LuPd5Al2 (I4/mmm): theory against experiment

Lattice constant a. Calculations give 4.06 Å with DFT (PBEsol). Measurements give 4.089 Å.

Lattice constant c. Calculations give 14.7 Å with DFT (PBEsol). Experiment gives 14.615 Å.